With HSE06 hybrid DFT, we obtain for CaCs2ClI3 in Immm a volume of 47.2 Å^3/atom. With r2SCAN meta-GGA, we obtain for CoRh5 in P-3m1 a volume of 13.4 Å^3/atom. Calculations on RuCr4 in I4/m with DFT (PBEsol) yield a volume of 11.6 Å^3/atom. Calculations on ordered GeSe0.75Te0.25 in P21/m with DFT-LDA (remark: doubtful: it relaxed to a cell whose proportions differ from the given one's by over 8%) yield a volume of 22.4 Å^3/atom. With PET-OMat-S (machine-learned potential), we obtain for Ir6Hf5Mg in Immm a volume of 17.2 Å^3/atom. Calculations on Nb3Sr4LiO12 in Im-3m with MACE-MPA-0 (machine-learned potential) yield a volume of 13.5 Å^3/atom. With DFT (PBEsol), we obtain for Al2GaB2As5 in R3m a volume of 19.0 Å^3/atom. With DFT (PBEsol), we obtain for AlSr2Te4 in P21/m a volume of 32.4 Å^3/atom. Calculations on Hf2Rh2Au in P4/mbm with PET-OMat-S (machine-learned potential) yield a volume of 17.9 Å^3/atom. Calculations on Co3Fe2Ge in P-3m1 with DFT (PBEsol) yield a volume of 11.2 Å^3/atom. Calculations on RhAl8 in I4/mmm with r2SCAN meta-GGA yield a volume of 15.3 Å^3/atom. Calculations on cadmium(II) telluride (CdTe) in Pbca with HSE06 hybrid DFT yield a volume of 37.3 Å^3/atom. Measurements on CdTe (F-43m) find a volume of 34.01 Å³/atom (diffraction). Calculations on MgO2 in Pa-3 with DFT (PBEsol) yield a volume of 9.4 Å^3/atom. With r2SCAN meta-GGA, we obtain for Hg3SeTe2 in Imm2 a volume of 33.4 Å^3/atom. Calculations on CoCr8 in I4/mmm with MACE-MPA-0 (machine-learned potential) yield a volume of 11.7 Å^3/atom. With SevenNet-l3i5 (machine-learned potential), we obtain for TiHfMnIn2S6 in C2 a volume of 22.9 Å^3/atom. With r2SCAN meta-GGA, we obtain for TiPdCuIn in F-43m a volume of 15.7 Å^3/atom. With PET-OMAD-S (machine-learned potential), we obtain for Ta2CN in P-6m2 a volume of 11.0 Å^3/atom. Calculations on Zn2HgMg3Cd2S8 in C2 with r2SCAN meta-GGA yield a volume of 22.8 Å^3/atom. Calculations on Cd5ZnS2SeTe3 in Cm with r2SCAN meta-GGA yield a volume of 29.6 Å^3/atom. Calculations on Cu2BaO2 in I41/amd with PBEsol+D3(BJ) yield a volume of 15.5 Å^3/atom. As measured, Cu2BaO2 (I41/amd) has a volume of 16.48 Å³/atom (diffraction). With r2SCAN meta-GGA, we obtain for SnZn4Sc3Si in P-6 a volume of 17.7 Å^3/atom. With HSE06 hybrid DFT, we obtain for indium(I) tetraiodoindate(III) (InI2) in Pnna a volume of 47.0 Å^3/atom. In experiments on InI2 (Pnna), the volume is 42.98 Å³/atom (diffraction). With r2SCAN meta-GGA, we obtain for potassium trichloride (KCl3) in P-1 a volume of 32.2 Å^3/atom.